Calculated properties

formula  space group  system  theory  remark  result  experiment
C54-titanium disilicide  -  tungsten replacing titanium, 1 in 12  PBEsol  -  energy of substitution 0.6 eV  -
B2 CoGa (110)  Pm-3m, no. 221  12.2 Å film  PBEsol  -  DOS near EF (about ±0.2 eV) 0.608 states/eV per atom  -
ordered In0.75Ga0.25Se  P3m1, no. 156  -  HSE06@PBE  -  calculated largest spacing between adjacent energy levels near the Fermi level 0.868 eV; calculated HOMO-LUMO gap 0.868 eV  -
NiAg3  -  (111) slab, about 9 Å thick, with Pt for the outermost Ag  r²SCAN  doubtful  WF 5.3 eV  -
ordered In0.75Al0.25P (010)  Cm, no. 8  10.3 Å film  PBEsol  -  ionization energy 5.3 eV  -
Ga2AlAs2Sb  I-4m2  (100) surface, 6.3 Å film  PBEsol  -  ionization energy 4.8 eV  -
AuLaO2  P63/mmc, no. 194  cadmium replacing lanthanum, 12.5% Cd  PBEsol  -  a-axis lattice constant 3.824 Å; c 11.81 Å; avg. dopant–NN distance (6 neighbors) 2.372 Å; ΔV_atom/V_atom -1.522 %  -
ordered Mo0.875W0.125  Im-3m, no. 229  neutral molybdenum vacancy (next to 8 Mo), 32-atom cell  PBEsol  -  average outward movement of the atoms coordinating the defect site -0.015 Å; greatest distance moved by any host atom 0.031 Å  -
NbP (niobium monophosphide)  I41md, no. 109  neutral hydrogen at an interstitial site, 36-atom cell  r²SCAN  -  greatest distance moved by any host atom 0.037 Å  -
Ta  -  (110) film, about 9 Å thick, with Ti for the outermost Ta  MS2  -  DOS near EF (about ±0.2 eV) 1.339 states/eV per atom; electron spin polarization in an energy window around EF 12.26 %; largest single-site spin moment (m_max) 0.838 Bohr magnetons  -
Ti2PtAu  P4/mmm, no. 123  -  PBEsol  -  mean atomic volume 16 A^3/atom  -
TiSi (titanium monosilicide)  Cmmm, no. 65  (100) slab, 9.0 Å film  PBEsol  -  mean nearest-neighbour (NN) spacing 2.620 Å; separation of the film's two opposite outermost atomic planes 7.323 Å; shortest interatomic contact 2.592 Å  -
CdNiCl4  C2/m  sheet, 2 layers  PBE+U  -  net magnetic moment μ 0.3 Bohr magnetons per atom  -
Ti6GaAl5  C2/m, no. 12  neutral aluminum vacancy (site 1 of 3), 36-atom cell, from the pure elements  r²SCAN  doubtful: it includes the strain energy of another functional's geometry  defect formation enthalpy ΔHf 2.8 eV  -
D019 NbCo3 (0001)  -  8.3 Å film  RPBE  -  DOS near EF (about ±0.2 eV) 1.734 states/eV per atom  -
LiAgTa2O6  R3, no. 146  neutral antisite silver on the lithium sublattice, 40-atom cell  PBEsol  -  average outward movement of the atoms coordinating the defect site 0.115 Å; greatest distance moved by any host atom 0.168 Å  -
M'-type yttrium orthotantalate (010)  -  11.1 Å film  PBE  -  calculated Eg 4.2 eV  YTaO4 (P2/c): optical gap 5.1 eV (at an unstated temperature, from absorption and luminescence, on a powder)
Heusler VCo2Si (110)  -  8.0 Å film  RPBE  -  DOS near EF (about ±0.2 eV) 0.741 states/eV per atom; electron spin polarization in an energy window around EF 46.17 %; largest single-site spin moment (m_max) 0.932 Bohr magnetons  -
MoB4 (molybdenum tetraboride)  Immm, no. 71  -  r²SCAN  without LO-TO splitting  top zone-centre optical mode 877 cm-1  -
ordered ZnTe0.5Se0.5  P-4m2, no. 115  -  MACE-MPA-0 (machine-learned potential)  -  mean atomic volume 27 A^3/atom  -
SrCaSn (010)  Pnma, no. 62  10.3 Å film  HSE06@PBE  -  ionization energy 3.1 eV  -
MoSeTe  P-3m1, no. 164  -  PET-OMAD-S+D3(BJ) (machine-learned potential)  -  enthalpy of formation -0.4 eV atom⁻¹  -
CoMg4O5  Immm, no. 71  -  LDA  -  largest single-site spin moment (m_max) 2.482 Bohr magnetons  -
ordered Sn0.5Ge0.5  P-3m1, no. 164  -  PBEsol  -  enthalpy of formation 0.1 eV atom⁻¹  -